Crystal, Symmetry, Case, experimental value, Theory, Remark, Result
orthorhombic Y2HfTi3Ir4, "C222, no. 21", -, -, HSE06, -, calculated band gap 0.00 eV
rhombohedral Sc2MgO4, "R3m, no. 160", -, -, HSE06, -, calculated smallest direct gap 5.049 eV
orthorhombic Zr3MoN4, "Pmm2, no. 25", -, -, PBEsol, -, density of states within about 0.2 eV of the Fermi level 0.430 states/eV per atom; shear modulus (Hill average) 155.2 GPa; Young's modulus (Hill average) 394.2 GPa; Poisson's ratio (Hill average) 0.270; longitudinal speed of sound in a polycrystal 7.898 km/s; transverse speed of sound in a polycrystal 4.436 km/s
hexagonal Ti2Sn, "P63/mmc, no. 194", -, -, vdW-DF3-opt2, "doubtful: the average over energy may be far from the value at the Fermi level itself, and can even change the other way", density of states within about 0.2 eV of the Fermi level 0.622 states/eV per atom
tetragonal MgZn2S3, "I-4m2, no. 119", -, -, PBEsol, -, volume 20.2 Å³ per atom
orthorhombic FrMnBr2Cl, "Cmcm, no. 63", -, -, PBEsol, not the ground state; doubtful, hole mass (harmonic mean over directions) 1.094 m_e
BaSrSnGe, Amm2, -, -, HSE06, -, transverse speed of sound in a polycrystal 2.135 km/s; elastic Debye temperature 216.5 K
triclinic CuAgAl2C2O2Cl8, "P1, no. 1", "ε_[010] = -1.5%, uniaxial", -, r²SCAN+D3(BJ), without LO-TO splitting, highest zone-center phonon 2201 cm⁻¹
trigonal InAl5AsSb5, "P3m1, no. 156", -, -, rSCAN, -, hole mass (harmonic mean over directions) 0.184 m_e
α-MgCl2, R-3m, +1.8% shear strain between [1-100] and [11-20], -, SevenNet-l3i5+D3(BJ) (machine-learned potential), -, energy relative to the unstrained cell 0.608 meV/atom; shear stress 0.493 GPa
tetragonal SrCu2, "I41/amd, no. 141", -, -, r²SCAN+SOC, -, formation energy -0.03 eV per atom
monoclinic BaSr3Mg2P4, "Cm, no. 8", -, -, HSE06, -, calculated band gap 1.90 eV
tetragonal YZr2Al, "P4/mmm, no. 123", cell parameters taken from ScZr2Al, -, vdW-DF-cx, -, calculated band gap 0.00 eV
rhombohedral Ti3Mg2, "R-3m, no. 166", -2.4% equibiaxial strain in (0001), -, EAM (force field), -, "energy relative to the unstrained cell 16.02 meV/atom; mean in-plane stress, positive in tension -5.720 GPa"
tetragonal In2SbBi, "P-4m2, no. 115", -, -, LDA, -, volume 34.7 Å³ per atom
cubic TiCu2Zn, "F-43m, no. 216", -, -, r²SCAN, -, lowest optical phonon at the zone centre (negative if imaginary) 167.4 cm⁻¹
SrBi2O4, C2/m, -, -, r²SCAN+D3(BJ), -, lowest optical phonon at the zone centre (negative if imaginary) 35.17 cm⁻¹
cubic N2H8AtCl, "F-43m, no. 216", P = 6 GPa, -, HSE06+BSE, -, refractive index at 589 nm with excitons 2.031
rhombohedral Li3MoSe3F3, "R3, no. 146", -, -, optB88-vdW, -, volume 17.1 Å³ per atom
monoclinic Bi2SSeCl2, "Cm, no. 8", -, -, optPBE-vdW, -, calculated band gap 1.41 eV
Ba3Ti2O7, Fmm2, -, -, r²SCAN, -, static dielectric constant 36.3
rhombohedral In3AlSe6, "R3, no. 146", +1.5% equibiaxial strain in (0001), -, PBEsol, -, calculated band gap 0.00 eV
scheelite-type PbWO4, I41/a, -, "formation enthalpy -1121 kJ/mol (298 K, Kubaschewski's thermochemical tables)", N12, -, formation energy -1.88 eV per atom
orthorhombic RbSc2Cl7, "Cmmm, no. 65", -, -, AM05, -, calculated smallest direct gap 2.458 eV
tetragonal Zr2PdAg3In2, "P-4m2, no. 115", -, -, SCAN+rVV10, -, calculated band gap 0.00 eV
monoclinic dimagnesium titanate, "C2/m, no. 12", cell parameters taken from Mg2ZrO4, -, r²SCAN, -, calculated smallest direct gap 2.897 eV
trigonal Ga2Al2AsBi3, "P3m1, no. 156", cell parameters taken from Ga2Al2AsSb3, -, r²SCAN, -, density of states within about 0.2 eV of the Fermi level 0.052 states/eV per atom
tetragonal Sc2PS, "P4/mmm, no. 123", -, -, PET-OMAD-S (machine-learned potential), -, shear modulus (Hill average) 64.08 GPa; Young's modulus (Hill average) 159.6 GPa; highest zone-centre vibration of the computed cell 352.8 cm⁻¹; energy of mixing from ScS and ScP in the Fm-3m structure -55.05 meV/atom; Poisson's ratio (Hill average) 0.245; longitudinal speed of sound in a polycrystal 7.247 km/s
monoclinic Sc2Mn2RuSn, "C2/m, no. 12", -, -, PBEsol, -, volume 15.7 Å³ per atom
CsBrCl2, R-3m, -, -, PBEsol, -, elastic constant C13 3.39 GPa; elastic constant C33 37.83 GPa; elastic constant C44 4.59 GPa; Poisson's ratio (Hill average) 0.281; longitudinal speed of sound in a polycrystal 2.419 km/s; transverse speed of sound in a polycrystal 1.335 km/s
cubic Zr7In, "Fm-3m, no. 225", -, -, r²SCAN, -, lattice constant a 9.027 Å; density 6.802 g/cm³; mean distance to the nearest neighbour 3.192 Å
RuNiPt2, Fm-3m, -, -, LDA, -, density of states within about 0.2 eV of the Fermi level 1.431 states/eV per atom; mean Fermi velocity 2.524 10⁵ m/s; spin polarisation near the Fermi level -14.02 %; largest spin moment on one atom 0.980 μB